DFT results

La2S3 (space group #62) by r²SCAN+rVV10 → E_f -2.5 eV per atom [observed: formation enthalpy -1184 kJ/mol, or -2.454 eV per atom]
1T-Nb2CS2 (space group P-3m1) by r²SCAN+rVV10 → E_f -1.1 eV per atom
Y3Pd (space group #62) by DFT (r2SCAN) → E_f -0.5 eV per atom
Li3AlS3 (space group C2/c) by r²SCAN+rVV10 → E_f -1.5 eV per atom
Rh2InGe (space group #59) by DFT (PBEsol) → E_f -0.4 eV per atom
HgHf3Te2 (space group #123) by r²SCAN+rVV10 → E_f -0.6 eV per atom
Cs2NbVO6 (space group #26), treated as non-magnetic by DFT (r2SCAN) → E_f -2.6 eV per atom
NaMgScBr6 (space group #43) by r²SCAN+rVV10 → E_f -1.8 eV per atom
Cs2ZnF4 (space group I4/mmm) by DFT (r2SCAN) → E_f -2.8 eV per atom
Th2SeS (space group #166) by DFT (r2SCAN) → E_f -1.9 eV per atom
Pb2CuI5 (space group #156) by r²SCAN+rVV10 → E_f -0.6 eV per atom
γ-NaAlO2 by DFT (r2SCAN) → E_f -2.8 eV per atom [observed: NaAlO2 (Pna21): formation enthalpy -1133 kJ/mol (298 K)]
TiSiAs (space group #129) by DFT (r2SCAN) → E_f -0.7 eV per atom
MgH2F4 (space group Pmn21) by r²SCAN+rVV10 → E_f -2.6 eV per atom
LaTh3N5 (space group #8) by DFT (r2SCAN) → E_f -1.7 eV per atom
ScCoNiSi2 (space group #129) by DFT (r2SCAN) → E_f -0.8 eV per atom
Rh3In7 (space group #229) by DFT (r2SCAN) → E_f -0.4 eV per atom
HfBePb (space group #63) by r²SCAN+rVV10 → E_f -0.1 eV per atom
YZrSb (space group #129) by DFT (PBE) → E_f -0.8 eV per atom
TlAlSi3P4 (space group Cm) by r²SCAN+rVV10 → E_f -0.2 eV per atom
AlReO4 (space group #12) by DFT (PBE) → E_f -2.1 eV per atom
ReRh2Ir2 (space group #156) by DFT (r2SCAN) → E_f -0.1 eV per atom
Ir5InGa4 (space group #123) by DFT (r2SCAN) → E_f -0.4 eV per atom
ilmenite-type NaBiO3 by DFT (r2SCAN) → E_f -1.3 eV per atom
matlockite-type SrBrF by DFT (r2SCAN) → E_f -3.4 eV per atom
brizziite (NaSbO3) by DFT (r2SCAN) → E_f -1.8 eV per atom
Rb2MgO2 (space group #72) by DFT (r2SCAN) → E_f -1.8 eV per atom
HoTcSi (space group Pnma) by DFT (r2SCAN) → E_f -0.7 eV per atom
SrCe4Rh5 (space group #63) by DFT (PBE) → E_f -0.6 eV per atom
ReO2I2 (space group #139) by vdW-DF-cx → E_f -0.9 eV per atom
CaCuN (space group #131) by DFT (r2SCAN) → E_f -0.7 eV per atom
Ir3B2 (space group #139) by DFT-LDA → E_f -0.1 eV per atom